HSEsol predicts that CsInAsO$_4$F (space group Pna2$_1$, No. 33) has a calculated band gap of 4.95 eV.
Measurements on Ag2Se (P212121) find a band gap of 0.08 eV (293 K). HSE06 gives Ag$_2$Se (space group P4$_2$/m, No. 84) (without spin polarization) a calculated band gap of 1.87 eV.
r2SCAN+rVV10 predicts that GaCdAsO (space group R$\bar{3}$, No. 148) has a calculated band gap of 0.27 eV.
HSE06 gives MnRbP (space group P4/nmm, No. 129) a calculated band gap of 1.94 eV.
Measurements on SnZrS3 (Pnma) find a band gap of 1.16 eV (powder, optical measurement). DD-RSH-CAM with spin-orbit coupling predicts that SnZrS$_3$ (space group Pnma, No. 62) has a calculated band gap of 1.64 eV.
r²SCAN gives SiO (space group P21) a calculated band gap of 1.27 eV.
r²SCAN predicts that AgZr$_2$Si (space group P$\bar{1}$, No. 2) has a calculated band gap of 0.00 eV.
HSE06 predicts that TeSe$_2$ (space group C2, No. 5) has a calculated band gap of 1.17 eV.
r2SCAN+rVV10 gives AsTeO$_4$Br (space group P$\bar{1}$, No. 2) a calculated band gap of 2.95 eV.
r2SCAN+rVV10 gives NbAlInSe$_5$ (space group C2, No. 5) a calculated band gap of 0.32 eV.
Experimentally, NaOsO3 (Pnma) has a band gap of 0.1 eV (extrapolated to 0 K, by optical conductivity). HSE06 predicts that NaOsO3 (space group Pnma) has a calculated band gap of 1.69 eV.
HSE06 predicts that LiNO3 (space group R-3c) has a calculated band gap of 5.19 eV.
r²SCAN gives MnLa$_6$Te$_2$ (space group P$\bar{6}$2m, No. 189) a calculated band gap of 0.00 eV.
HSE06 predicts that AlFeNaH$_6$ (space group F$\bar{4}$3m, No. 216) has a calculated band gap of 3.03 eV.
r²SCAN gives TiSr$_2$SiO$_6$ (space group P2$_1$2$_1$2$_1$, No. 19) a calculated band gap of 3.96 eV.
Measurements on B2O3 (phase not stated) find a band gap of 9.0 eV. HSE06 gives beta-B$_2$O$_3$ (space group Cmc2$_1$, No. 36) a calculated band gap of 10.73 eV.
r2SCAN+U predicts that infinite-layer FeSrO$_2$ has a calculated band gap of 1.12 eV.
r2SCAN+rVV10 predicts that Hf$_2$S$_5$ (space group C2/m, No. 12) has a calculated band gap of 1.29 eV.
r²SCAN gives AlCo$_4$Y (space group Cmmm, No. 65) a calculated band gap of 0.00 eV.
HSE06 gives Tl$_5$Te$_2$I (space group I4/mcm, No. 140) a calculated band gap of 0.69 eV.
r²SCAN gives Mo$_2$SrO$_5$ (space group R$\bar{3}$m, No. 166) a calculated band gap of 0.00 eV.
r2SCAN+U+rVV10 gives LaFeSnO5 (space group P21) a calculated band gap of 2.70 eV.
r2SCAN+U predicts that CrSO$_4$F (space group C2/c, No. 15) has a calculated band gap of 3.11 eV.
r2SCAN+U gives TiFeO$_3$F (space group Pc, No. 7) a calculated band gap of 2.67 eV.